| Crystal | Symmetry | System | Method | Remark | Result | measured |
|---|---|---|---|---|---|---|
| InAlSe2 | I4/mcm | - | HSEsol | - | calculated E$_{gap}$ 0.00 eV | - |
| rocksalt PoSr | - | - | r²SCAN+rVV10 | - | magnetization M 0.00 μB/atom | - |
| As$_{4}$Ga$_{2}$MgSn | I$\bar{4}$2m | - | G0W0@r²SCAN, with spin-orbit coupling where it matters, at 300 K | - | G0W0 hole density-of-states effective mass 0.50 m₀ | - |
| CdClF | P4/nmm | - | G0W0@r²SCAN | - | calculated G₀W₀ bandgap E$_{g}$ entering the impact ionisation rates 4.69 eV; onset energy of fast impact ionization for holes (G0W0) 13.6 eV; hot-electron lifetime 15 eV above the conduction band edge (G0W0) 1.54 fs | - |
| Sr3MgZn3 | Imm2 | - | r2SCAN meta-GGA | - | shear modulus G 10 GPa; tensile modulus 27 GPa | - |
| Cd$_{6}$O$_{8}$Pb | Fm$\bar{3}$m | - | r2SCAN meta-GGA | - | shear modulus G 48 GPa; tensile modulus 127 GPa | - |
| olivine-type Mn$_{2}$S$_{4}$Si | Pnma | - | HSEsol | - | E$_{f}$ -1.04 eV/atom | - |
| SrSn4 | Cmcm | (010) surface | r2SCAN meta-GGA | - | E$_{surf}$ 0.40 J/m^2 | - |
| D022 Al$_{3}$Ti | - | spin-orbit: if heavy | r²SCAN with the coupling to phonons | - | Sommerfeld coefficient γ (r2SCAN, SOC-corrected where applicable) 4.34 mJ/(mol K²) | - |
| O$_{3}$SrZn$_{2}$ | Immm | - | r2SCAN meta-GGA | - | lattice thermal conductivity along the a axis at room temperature from the Boltzmann transport equation with r2SCAN 4.51 W/mK; κ$_{lat}$,b (300 K, BTE, r2SCAN) 5.00 W/mK; lattice thermal conductivity κ$_{L}$ in the c direction at room temperature from the phonon BTE with the r2SCAN functional 4.13 W/mK; MFP below which phonons contribute 50% of κ$_{lat}$ at room temperature (r²SCAN, BTE) 15.2 nm; κ$_{L}$ (avg., isotopically pure, 300 K, r2SCAN-BTE) 4.57 W/mK; 4ph scattering rate Γ$_{4ph}$ normalised by the total rate for heat-carrying modes at room temperature (BTE with r2SCAN force constants) 10.5 % | - |
| BeTe | F$\bar{4}$3m | temperature: 300 | Boltzmann equation in r²SCAN | - | mean κ$_{lat}$ at room temperature obtained by solving the phonon Boltzmann equation with r2SCAN force constants 77.62 W/mK; lowest directional κ$_{L}$ at room temperature (r2SCAN, phonon BTE) 77.62 W/mK; highest-to-lowest directional ratio of lattice thermal conductivity κ$_{l}$ at room temperature obtained by solving the BTE with r2SCAN force constants 1.00; average frequency-normalised phonon broadening at room temperature at the r2SCAN level 0.2 %; fractional contribution of intermode tunnelling to κ$_{ph}$ at room temperature from the phonon Boltzmann equation in r2SCAN 0.23 % | - |
| Sc3Fe7B2 | R-3m | - | r2SCAN meta-GGA | - | magnetization M 1.05 μB/atom | - |
| Sb$_{4}$Sn$_{3}$ | R$\bar{3}$m | - | r²SCAN+rVV10 | - | E$_{f}$ 0.01 eV/atom | - |
| AuCo$_{2}$Y$_{5}$ | I4/mcm | - | r2SCAN meta-GGA | - | fraction of incident solar radiation absorbed by a flat surface 42 %; T$_{vis}$ (daylight, 10 nm thick film) 27 %; plasmonic FOM (−Re ε/Im ε) at 633 nm 0.15; optical reflectance for 633 nm light 55 %; CIELAB a* − b* 0.7 | - |
| HfSe$_{2}$ | P$\bar{3}$m1 | temperature: 600, bands: hse06, carriers: electrons, doping: 19 | perturbation theory (r²SCAN) | - | high-frequency dielectric constant ε$_{∞}$ used in the AMSET calculation 9.5 | - |
| H$_{2}$InZr$_{3}$ | Ama2 | - | r2SCAN meta-GGA | - | net transport spin polarization along the majority-spin direction 35 %; lowest Drude plasma frequency in any crystal direction 3.05 eV; largest principal plasma frequency 3.32 eV; ρ × λ 15.7 10⁻¹⁶ Ω m²; (ρλ)_min (best transport axis) 15.2 10⁻¹⁶ Ω m²; resistivity scaling figure of merit ρ$_{0}$ × λ (worst axis) 16.8 10⁻¹⁶ Ω m² | - |
| Sr2RuNbO6 | I4/m | - | r2SCAN meta-GGA | - | largest site-resolved magnetic moment 0.63 Bohr magnetons; spontaneous magnetization 0.09 T; unsigned degree of spin polarisation at E$_{F}$ 100 %; energy advantage of parallel spin alignment over the best alternative arrangement 39 meV per magnetic atom | - |
| CaGe$_{2}$Ni$_{2}$ | I4/mmm | - | r²SCAN, from the optical spectrum | - | ω$_{p}$,intra 5.32 eV | - |
| Gd3AlO | Pm-3m | - | r²SCAN+rVV10 | - | B$_{0}$ 87 GPa | - |
| N$_{8}$Sc$_{5}$Ti$_{3}$ | R$\bar{3}$m | - | r2SCAN meta-GGA | - | ρ(300 K) for 8 nm × 8 nm wire (r2SCAN, SOC-corrected where applicable) 31.9 μΩ cm; Drude relaxation time at room temperature (r2SCAN, with any spin-orbit correction) 11.2 fs; ρ$_{ph}$(77 K) from Ziman's formula (r2SCAN, with any SOC correction) 0.78 μΩ cm; plasma frequency ω$_{p}$ (r²SCAN, with any spin-orbit correction) 5.25 eV; relative increase in electron-phonon resistivity with temperature at room temperature in r²SCAN (spin-orbit correction included, if any) 0.491 % per K; r2SCAN electrical resistivity anisotropy ratio (max/min, including any SOC correction) 1.03 | - |
| O$_{3}$Tl$_{2}$ | R$\bar{3}$c | - | Boltzmann equation in r²SCAN | - | fractional contribution of intermode tunnelling to κ$_{ph}$ at room temperature from the phonon Boltzmann equation in r2SCAN 5.70 %; ⟨Γ/ω⟩ (phonon BTE, r2SCAN, 300 K) 3.53 % | - |
| α-GeTa$_{3}$ | - | - | r2SCAN meta-GGA | - | E$_{f}$ -0.31 eV/atom | - |
| As$_{2}$CaO$_{6}$ | P$\bar{3}$1m | (11$\bar{2}$2) face | r2SCAN meta-GGA | - | E$_{surf}$ 0.95 J/m^2 | - |
| InSn$_{3}$Y$_{2}$ | Cmmm | - | the bands' velocities (r²SCAN, with PBEsol's spin-orbit correction) | - | plasma frequency ω$_{p}$ (r²SCAN, with any spin-orbit correction) 4.97 eV | - |
| ScTi4N4 | I4/m | (310) surface | r2SCAN meta-GGA | - | E$_{surf}$ 1.61 J/m^2 | - |
| ordered Mg$_{0.2}$Cd$_{0.8}$O | I$\bar{4}$ | - | r²SCAN+rVV10 | - | E$_{f}$ -1.52 eV/atom | - |
| scheelite-type CaMoO$_{4}$ | I4$_{1}$/a | treated as non-magnetic | r²SCAN0 | - | calculated E$_{gap}$ 6.15 eV | CaMoO4 (tetragonal scheelite, I41/a): band gap 3.79 eV (powder, UV-vis diffuse reflectance) |
| ordered Mg$_{0.75}$Hg$_{0.25}$O | Cm | - | r2SCAN meta-GGA | - | B$_{0}$ 110 GPa | - |
| Bi2Te3-type In$_{2}$Te$_{3}$ | - | - | optB86b-vdW | - | volume 30.6 Å³ per atom | In2Te3 (F-43m): volume 35.18 Å³/atom (diffraction) |
| SnTe | R3m | - | r²SCAN+rVV10, from the elastic constants | - | v$_{L}$ (polycrystal) 3.29 km s⁻¹; v$_{t}$ (polycrystal) 1.95 km s⁻¹; elastic Debye temperature 192 K | SnTe (Fm-3m): longitudinal speed of sound 3005 m/s, or 3.005 km/s, transverse speed of sound 1750 m/s (ultrasonic pulse echo); SnTe (rock salt, Fm-3m): Debye temperature 150 K (300 K) |
| As$_{2}$Cu$_{4}$Sr | R$\bar{3}$m | - | r²SCAN, from the Fermi surface | - | mean plasma energy ħω_p from r²SCAN 2.78 eV | - |
| BaZnO2 | P3121 | - | r²SCAN0 | without LO-TO splitting | maximum zone-center phonon frequency (no LO-TO splitting) 656 cm⁻¹ | - |